Rb2Cr2O7 (P-1): theory against experiment

Volume
- calculated, r²SCAN: 17.8 Å³/atom
- lab: 17.71 Å³/atom (293 K, diffraction)

Density
- calculated, r²SCAN: 3.28 g/cm³
- lab: 3.125 g/cm³ (triclinic)